First-principles data

We ran rVV10 on trigonal TiWS2Se2 [P-3m1, #164] (under an applied pressure of 6 GPa) and found that its average volume per atom is 18.4 A^3/atom.
We ran PBEsol on cubic Be3HgTe4 [P-43m, #215] (-3% equibiaxial strain in (110)) and found that its average volume per atom is 24.1 A^3/atom.
We ran HSE06 on orthorhombic Nb2MoAl9 [Fmmm, #69] and found that its average volume per atom is 15.4 A^3/atom.
When orthorhombic Ag2GeTe2Se [Cmc21, #36] is calculated with MACE-MPA-0 (machine-learned potential), the average volume per atom is 30.5 A^3/atom.
When tetragonal AlZr2Ti [P4/mmm, #123] is calculated with OFR2, the average volume per atom is 19.5 A^3/atom.
When tetragonal AgAl5 [P4/mmm, #123] is calculated with SCAN+rVV10, the average volume per atom is 16.0 A^3/atom.
When unstrained AlCu (C2/m) is measured, the volume is 14.03 Å³/atom (diffraction). We ran r2SCAN on hexagonal AlCu [P6/mmm, #191] (under uniaxial strain of -2.4% in the [1-100] direction) and found that its average volume per atom is 14.8 A^3/atom.
When tetragonal Cu2InGaSe4 [I-4, #82] is calculated with LDA, the average volume per atom is 22.0 A^3/atom.
Measurements on AlPO4 (P3221) find a volume of 12.88 Å³/atom (298 K, diffraction). When monoclinic AlPO4 [P21, #4] is calculated with MACE-MPA-0 (machine-learned potential), the average volume per atom is 16.4 A^3/atom.
As measured, GaSe (P63/mmc) has a volume of 24.13 Å³/atom (diffraction). We ran LDA on GaSe [C2/m] and found that its average volume per atom is 23.3 A^3/atom.
We ran LDA on rhombohedral NaCaSeCl [R3m, #160] and found that its average volume per atom is 23.5 A^3/atom.
We ran OFR2 on tetragonal Hf3Zn2In [P4/mmm, #123] and found that its average volume per atom is 18.5 A^3/atom.
When triclinic Au2SnGeAs2 [P1, #1] is calculated with SevenNet-l3i5 (machine-learned potential), the average volume per atom is 25.0 A^3/atom.
We ran HISS+SOC on KIrSe2 [R3m] and found that its average volume per atom is 22.9 A^3/atom.
When tetragonal Fe2CoSi [I-4m2, #119] is calculated with HSE12 (remark: doubtful: this method may have relaxed the cell to another structure than the given one), the average volume per atom is 11.5 A^3/atom.
We ran HSE12s+SOC on trigonal ZrNiAgAl [P-3m1, #164] and found that its average volume per atom is 16.5 A^3/atom.